Computed values

crystal & symmetry & case & theory & volume [A^3/atom] & experimental value \\
\hline
rock-salt NaF & Fm-3m, no. 225 & -1% (001) biaxial strain & DFT-PBE & 12.9 & unstrained NaF (Fm-3m): volume = 12.44 Å³/atom (303 K, diffraction) \\
Hg4MgSeTe4 & I-4 & +1.5% uniaxial strain along [110] & DFT-PBE & 35.1 & - \\
L21 TiFe2Sn & - & -0.5% (001) biaxial strain & DFT-PBEsol & 13.2 & unstrained TiFe2Sn (Fm-3m): volume = 13.96 Å³/atom (diffraction) \\
ordered Ge0.875Si0.125 & Amm2, no. 38 & - & DFT-r2SCAN & 22.5 & - \\
BiInSe2Te & R3m, no. 160 & - & PBE+D3(BJ) & 28.5 & - \\
cubic CsCdCl3 & Pm-3m, no. 221 & -3% (001) biaxial strain & SevenNet-l3i5+D3(BJ) (machine-learned potential) & 28.1 & unstrained CsCdCl3 (Pm-3m): volume = 28.12 Å³/atom (diffraction) \\
ordered PbZr0.5Ti0.5O3 & I4mm, no. 107 & under uniaxial strain of +2.4% in the [001] direction & DFT-PBEsol & 13.5 & - \\
La3TaO7 & Cmmm & - & SevenNet-l3i5 (machine-learned potential) & 15.6 & - \\
LaAgTa2O7 & I-4m2, no. 119 & under uniaxial strain of -1% in the [110] direction & DFT-PBEsol & 14.5 & - \\
CdZnGeO4 & Imma, no. 74 & - & DFT (LDA) & 11.4 & - \\
ReWMoO9 & P2/m, no. 10 & - & DFT-PBE & 15.0 & - \\
Sr4CoNbO8 & Cmmm, no. 65 & - & PBE+U & 13.9 & - \\